Co3PdGeSi3 [R3] | PW91 (remark: doubtful: it includes the strain energy of another functional's geometry) | ΔHf: -0.34 eV per atom
TlO4Cl [F-43m], +1.5% biaxial strain in the (001) plane | PBE | total energy per atom referenced to zero strain: 0.223 meV/atom | average in-plane stress (tensile positive): 0.265 GPa
CO8Si3 [C2/m] | SCAN | calculated smallest valence-to-conduction band gap at the same k-point: 3.597 eV
BInPSb [R3m] | PET-OMat-S (machine-learned potential) | c44: 34.12 GPa | Hill-averaged Poisson ratio: 0.244 | theoretical Vickers hardness (Hv, empirical model): 6.348 GPa | polycrystalline P-wave velocity: 4.893 km/s | polycrystalline transverse sound velocity: 2.848 km/s | θD from elastic constants: 334.2 K
rhodium oxide (RhO2) [I41/amd] | PBEsol | theoretical density: 6.341 g/cm³ | mean nearest-neighbour distance: 1.966 angstrom | cell parameter a: 3.853 angstrom | unit-cell parameter c: 9.520 angstrom | closest interatomic contact involving rhodium: 1.966 angstrom; vs observed: RhO2 (tetragonal, P42/mnm): density 7.2 g/cm³ (298 K)
CuAu-ordered GaAs0.5P0.5, ε_biax = -3% in the (001) plane | PBE+D3(BJ) | calculated Eg: 0.98 eV; vs observed: unstrained GaAs0.5P0.5 (alloy, F-43m): band gap 2.05 eV
tungsten chromium oxide (WCrO6) [P4mm], same cell size and shape as WMoO6 | r2SCAN | mean nearest-neighbour distance: 1.743 angstrom | ⟨d⟩ from the Cr site to its 5 NNs: 1.768 angstrom
Ag9Au5 [P3m1] | vdW-DF-C09 | average volume per atom: 17.0 A^3/atom
lithium iron selenide (Li2FeSe3) [Cm] | PBEsol | net spin moment: 0.00 μB/atom
magnesium zinc chloride (Mg2ZnCl6) [C2/m], ε_biax = -1% in the (100) plane | PBE+D3(BJ) | average volume per atom: 21.5 A^3/atom
CsF6HgMnRb [I-4m2] | HSEsol | calculated Eg: 1.68 eV
AuGaSeTe [P-6m2], at 1 GPa | PBE+D3(BJ) | average volume per atom: 27.1 A^3/atom
strontium lead oxide (SrPbO3) [Pm-3m] | MACE-MPA-0 (machine-learned potential) | average volume per atom: 15.8 A^3/atom; vs observed: SrPbO3 (Pnma): volume 14.54 Å³/atom (diffraction)
alpha-F2Pb, ε_biax = +2.4% in the (001) plane | PBEsol (remark: without LO-TO splitting) | highest Γ-point phonon frequency: 344 cm⁻¹; vs observed: unstrained F2Pb (Fm-3m): highest zone-centre phonon 257 cm⁻¹ (300 K, Raman scattering)
As2CrO9Zn2 [P1] | PBE+U | net spin moment: 0.14 μB/atom
As2Ga3P [I-4m2] | LDA | directionally averaged hole effective mass (harmonic mean): 0.115 m₀
CsKS [F-43m] | HSE06@PBE | calculated smallest valence-to-conduction band gap at the same k-point: 3.580 eV
cesium scandium molybdenum oxide (CsScMo2O8) [P-3m1], -1% strain applied along the [1-100] axis | CHGNet 0.3.0 (machine-learned potential) | total energy per atom referenced to zero strain: 0.295 meV/atom | σ_uniaxial (tensile > 0): -0.386 GPa
CdZnSnO4 [Pmma], +1.5% uniaxial strain along [001] | PBEsol | CBM effective mass: 0.15 m₀
Cd6S5Se [P3m1] | PBEsol | θD from elastic constants: 212.3 K
ordered Zn0.5Cd0.5Se0.75Te0.25 [Pmm2] | HSE06@PBE | calculated Eg: 1.13 eV
C2Hf2NTi [I4mm] | LAK | DOS within ~0.2 eV of EF: 0.199 states/eV per atom
cadmium lead sulfide (Cd3PbS4) [Amm2] | PBEsol (remark: doubtful) | unit-cell parameter c: 11.76 angstrom
molybdenum niobium vanadium sulfide (Mo3Nb2VS12), ultrathin sheet, -3% in-plane biaxial strain | PBEsol | E_vac − EF: 5.97 eV
Mo-Pt-Ni compound Mo2PtNi [P2/m] | PBE | DOS within ~0.2 eV of EF: 1.048 states/eV per atom | mean Fermi speed: 4.407 10⁵ m/s
indium copper oxide (InCu3O2) [P2], ε_biax = +1.2% in the (001) plane | LDA | total energy per atom referenced to zero strain: 0.175 meV/atom | average in-plane stress (tensile positive): 0.158 GPa
ordered KTa0.5Nb0.5O3 [Fm-3m] | WC | CBM effective mass: 0.39 m₀
demicheleite-(I) (BiSI) [Pnma], -4.5% uniaxial strain along [100] | r2SCAN+rVV10 | directionally averaged hole effective mass (harmonic mean): 1.611 m₀ | total energy per atom referenced to zero strain: 6.804 meV/atom | σ_uniaxial (tensile > 0): -1.506 GPa
ordered AlTe0.5S0.5 [Fmmm] | r2SCAN | average volume per atom: 25.7 A^3/atom
magnesium manganese telluride (MgMnTe2) [Cm] | PBEsol | maximum site-projected spin moment: 4.129 Bohr magnetons
Au-Bi compound AuBi2 [P6/mmm] | PBE | DOS within ~0.2 eV of EF: 0.495 states/eV per atom | mean Fermi speed: 9.325 10⁵ m/s
hexagonal NiSe [P63/mmc] | rSCAN | DOS within ~0.2 eV of EF: 0.634 states/eV per atom | mean Fermi speed: 4.117 10⁵ m/s